DFT results

Q: What does LDA give for Hf7AlN2 [Fm-3m]?
A: The mean atomic volume is 17 Å3/atom.

Q: What does PET-OMAD-S+D3(BJ) (machine-learned potential) give for rhombohedral YInSe3 [#160]?
A: The mean atomic volume is 27 Å3/atom.

Q: What does r2SCAN give for monoclinic Ag4SiGeS6 [#8] (6 GPa)?
A: The mean atomic volume is 20 Å3/atom.

Q: What does r2SCAN give for tetragonal V5Se4 [#87] (+3% strain applied along the [100] axis)?
A: The mean atomic volume is 16 Å3/atom.

Q: What does PBEsol give for trigonal Hg3Zn5S5Se3 [#156] (-1% (0001) biaxial strain)?
A: The mean atomic volume is 22 Å3/atom.

Q: What does SevenNet-0 (machine-learned potential) give for Ba2Au2Sn [C2/c]?
A: The mean atomic volume is 32 Å3/atom.

Experimentally, unstrained TiO2 (Pnma) has a volume of 11.43 Å³/atom (diffraction).
Task: estimate the SevenNet-0 (machine-learned potential) result for ramsdellite TiO2 [#62] (-1% (100) biaxial strain).
Answer: mean atomic volume 12 Å3/atom

Task: estimate the PBEsol result for Ba3MoS6 [C2/m].
Answer: mean atomic volume 27 Å3/atom

Q: What does HSE06 give for tetragonal CsBe4As3 [#123]?
A: The mean atomic volume is 19 Å3/atom.

Q: What does PET-OMat-S (machine-learned potential) give for triclinic Ti2Mo8AlNi [#2] (3 GPa)?
A: The mean atomic volume is 15 Å3/atom.

Task: estimate the PET-MAD-S 1.6 (machine-learned potential) result for monoclinic Ag2SnSbSe4 [#10] (-1.2% (001) biaxial strain).
Answer: mean atomic volume 23 Å3/atom

When PbTiO3 (P4mm) is measured, the volume is 12.62 Å³/atom (298 K, diffraction).
Q: What does r2SCAN give for orthorhombic PbTiO3 [#38]?
A: The mean atomic volume is 13 Å3/atom.

Task: estimate the SevenNet-l3i5 (machine-learned potential) result for orthorhombic Ti6W5Co [#71].
Answer: mean atomic volume 16 Å3/atom

Q: What does MEAM (force field) give for triclinic TiNiAl4 [#2]?
A: The mean atomic volume is 15 Å3/atom.

Q: What does MACE-MPA-0 (machine-learned potential) give for chalcopyrite CdSnAs2 [#122]?
A: The mean atomic volume is 29 Å3/atom.

Q: What does r2SCAN give for monoclinic Zr2Ta2NbCo [#12]?
A: The mean atomic volume is 19 Å3/atom.